Simulation summary

We ran r2SCAN+D4 on Mg3AlB8 [P6/mmm] and found that its density of states within about 0.4 eV of the Fermi level is 0.174 states/eV per atom. When Ni3C [R-3c] is calculated with PBEsol+U, the density of states within about 0.4 eV of the Fermi level is 0.422 states/eV per atom. When the B$_\text{C}$ defect in Sc$_{2}$C$_{3}$N$_{6}$ [R-3c] (1/12 substitution) is calculated with SevenNet-l3i5+D3(BJ) (machine-learned potential), the substitution energy is -0.20 eV. We ran PBEsol on FeIr$_{4}$Zn [P4/mmm] (remark: not the ground state) and found that its density of states within about 0.2 eV of the Fermi level is 1.013 states/eV per atom, its spin polarisation near the Fermi level is -0.96 %, its shear modulus (Hill average) is 140.7 GPa, its Young's modulus (Hill average) is 358.5 GPa, its elastic constant C11 is 528.5 GPa and its elastic constant C12 is 139.0 GPa. When the (100) surface of RuCoNi [C2/m] (10.5 Å film) is calculated with SOGGA (remark: doubtful: it includes the strain energy of another functional's geometry), the surface energy is 2.78 J/m2. When the V$_\text{Si}^{0}$ defect (site 2 of 8) in TiPt$_{4}$Pd$_{3}$Si$_{8}$ [Pm] (periodic cell with 32 atoms) is calculated with optPBE-vdW, the density of states within about 0.4 eV of the Fermi level is 0.393 states/eV per atom. When the (100) CrIr$_{2}$Rh surface [I-4m2] (3.8 Å slab) is calculated with r2SCAN (remark: doubtful), the calculated band gap is 0.00 eV. We ran HSE06 on the (110) NiCuAl$_{2}$ surface [P4/mmm] (4.1 Å slab) and found that its work function is 4.76 eV. When Li substituting for Ta in beta-TaNO [P21/c] (1 in 8) is calculated with r2SCAN, the calculated widest gap near the Fermi level is 1.989 eV and the calculated gap between filled and empty levels is 1.989 eV. In experiments on undoped TaNO (P21/c), the band gap is 2.4 eV (powder, diffuse reflectance). When Pt substituting for Si (site 1 of 2) in SiO2 [P212121] (12.5% Pt) is calculated with TPSS, the net spin moment of the cell is 2 μB and the largest spin moment on one atom is 0.923 μB. When AlB2-type TiB$_{2}$ is calculated with r2SCAN+SOC, the density of states within about 0.4 eV of the Fermi level is 0.131 states/eV per atom. We ran HSE06 on BaSr$_{2}$Au$_{3}$O$_{6}$ [C2/m] and found that its volume is 21.1 Å³/atom. When the (11-20) NaRhS$_{2}$ surface [P-3m1] (3.6 Å slab) is calculated with PBEsol (remark: doubtful), the work function is 4.92 eV. When the Pt$_\text{Cu}$ defect in cuprite Cu$_{2}$O (1/16 substitution) is calculated with mBEEF (remark: doubtful: it includes the strain energy of another functional's geometry), the substitution energy is 1.07 eV. We ran LDA on Ge2Bi2S5 [P-3m1] (remark: without LO-TO splitting) and found that its highest zone-center phonon is 276 cm-1. When the (110) Ti$_{3}$Al$_{7}$ surface [C2/m] (11.2 Å slab) is calculated with PBEsol, the work function is 4.05 eV.